CdHg3Se3Te (R3m, #160) by LDA → volume 29.2 Å³/atom
Li2GeI4 (C2/m, #12) by r²SCAN → volume 32.1 Å³/atom
rock-salt ScS (Fm-3m) by PBEsol → volume 17.1 Å³/atom [measured: volume = 17.23 Å³/atom (diffraction)]
In3AlAs2Sb2 (Cmm2, #35) by r²SCAN → volume 30.2 Å³/atom
LaY3Sb2Se2 (Pm, #6), -1% biaxial strain parallel to (100) by PBEsol → volume 26.7 Å³/atom
Mg2Y2HgAu3 (I4mm, #107) by HSE12s → volume 21.3 Å³/atom
BeAg2I3Br (Cm, #8) by PBEsol → volume 32.2 Å³/atom
NiAu4Cd (P4/mmm, #123) by r2SCAN+rVV10 → volume 16.4 Å³/atom
Be3Zn3S5Se (P3m1) by r²SCAN → volume 17.5 Å³/atom
V3Te (Pm-3m, #221) by MS0 → volume 14.9 Å³/atom
BaSrCa2Sb2O (I4mm, #107), -3.6% biaxial strain parallel to (001) by PBEsol0 → volume 27.1 Å³/atom
EuCa2Zn2 (Cmmm, #65) by SOGGA → volume 28.3 Å³/atom
CSi2Ge2 (Cm, #8) by GFN1-xTB (tight binding) → volume 18.1 Å³/atom
ZnFeSb (P4/nmm, #129) by HISS (remark: doubtful: a missing or small moment may come from starting with too little spin, or none) → volume 16.0 Å³/atom
Ba2SrIn (P4mm, #99) by r²SCAN → volume 49.8 Å³/atom
SnPbGe2 (Pmc2_1, #26) by PBEsol → volume 30.0 Å³/atom
CoSn2 (Fm-3m, #225) by r2SCAN+rVV10+SOC → volume 19.0 Å³/atom [measured: CoSn2 (I4/mcm): volume = 18.42 Å³/atom (diffraction)]
SiO2 (C222_1, #20), uniaxial [001] strain of +1.5% by r2SCAN+D3(BJ) → volume 14.6 Å³/atom [measured: unstrained SiO2 (C2221): volume = 15.08 Å³/atom (diffraction)]
Mg6PtGa2 (P-62m, #189) by MS-B86bl → volume 19.6 Å³/atom
Fr2CuAgTiS4 (C222, #21), uniaxial [010] strain of +2% by SCAN+rVV10 → volume 26.9 Å³/atom
Ag4Cu (Immm) by PBEsol → volume 15.7 Å³/atom
CaPd2AsP3 (Imm2, #44), +2.4% biaxial strain parallel to (001) by BEEF-vdW → volume 21.3 Å³/atom
Mo2IrSi3 (P4/mmm, #123), +1% biaxial strain parallel to (110) by PBEsol → volume 13.5 Å³/atom
YTiN2 (R-3m, #166) by PBEsol → volume 11.5 Å³/atom
1T-NbTe2 (P-3m1, #164) by rVV10 → volume 27.9 Å³/atom [measured: NbTe2 (C2/m): volume = 26.20 Å³/atom (diffraction)]
GaAl2BP4 (R3m) by HSE06 → volume 18.3 Å³/atom
ScAu4 (I4/m, #87) by PET-MAD-S 1.6 (machine-learned potential) → volume 17.9 Å³/atom
Cd4S3Te (Cmmm) by SevenNet-0 (machine-learned potential) → volume 22.8 Å³/atom
Zr4CdGa (I422), -2% uniaxial strain along [110] by r2SCAN+SOC → volume 21.3 Å³/atom
SnO2 (P4_2/nmc, #137) by vdW-DF-cx → volume 11.8 Å³/atom [measured: SnO2 (P42/mnm): volume = 11.92 Å³/atom (diffraction)]
MoN (R3m, #160) by optB88-vdW → volume 10.1 Å³/atom [measured: MoN (P63mc): volume = 10.01 Å³/atom (diffraction)]
ordered Ta1.5Nb1.5S2 (Amm2, #38) by rev-vdW-DF2 → volume 17.4 Å³/atom